First-principles data

Crystal, Space group, Case, Method, Result, experiment
TaSiC2, R3m, -, PBE, lattice parameter a 3.212 angstrom; unit-cell edge length c 16.70 angstrom; ρ_calc 7.783 g/cm3; mean nearest-neighbour distance 1.969 angstrom; shortest interatomic contact 1.930 angstrom, -
AlInNSb, R3m, "S on the Sb site, 1 in 7", r2SCAN, lattice parameter a 3.909 angstrom; unit-cell edge length c 19.26 angstrom; avg. dopant–NN distance (4 neighbors) 2.496 angstrom; per-atom volume change ΔV/V0 -1.957 %, -
MnSi2, I4/mcm, -, PBE, lattice parameter a 5.683 angstrom; unit-cell edge length c 4.660 angstrom, -
Au2O3, Fdd2, -, PBEsol, lattice parameter a 10.57 angstrom; cell parameter along the b axis 12.93 angstrom; unit-cell edge length c 3.923 angstrom; ρ_calc 10.95 g/cm3; mean nearest-neighbour distance 2.002 angstrom; shortest interatomic contact 1.982 angstrom, "a = 10.52, b = 12.827, c = 3.838 Å (diffraction, on the paper's own axes), density = 10.61 g/cm³"
rutile MgF2, P42/mnm, under -2.4% of biaxial strain in the (001) plane, PBEsol, lattice parameter a 4.514 angstrom; unit-cell edge length c 3.106 angstrom, "unstrained MgF2 (tetragonal, P42/mnm): a = 4.623, c = 3.052 Å (298 K)"
defect chalcopyrite ZnGa2Te4, I-4, "Pb substituting for Ga (site 1 of 2), 1 in 10", PBE, lattice parameter a 6.129 angstrom; unit-cell edge length c 12.08 angstrom; avg. dopant–NN distance (4 neighbors) 3.009 angstrom; per-atom volume change ΔV/V0 2.547 %, -
Ge2SiC, P-4m2, -, r2SCAN, lattice parameter a 3.570 angstrom; unit-cell edge length c 5.148 angstrom, -
Hf2TiC3, P-3m1, -, PBE, lattice parameter a 3.223 angstrom; unit-cell edge length c 7.859 angstrom; ρ_calc 10.35 g/cm3; mean nearest-neighbour distance 2.264 angstrom; shortest interatomic contact 2.229 angstrom, -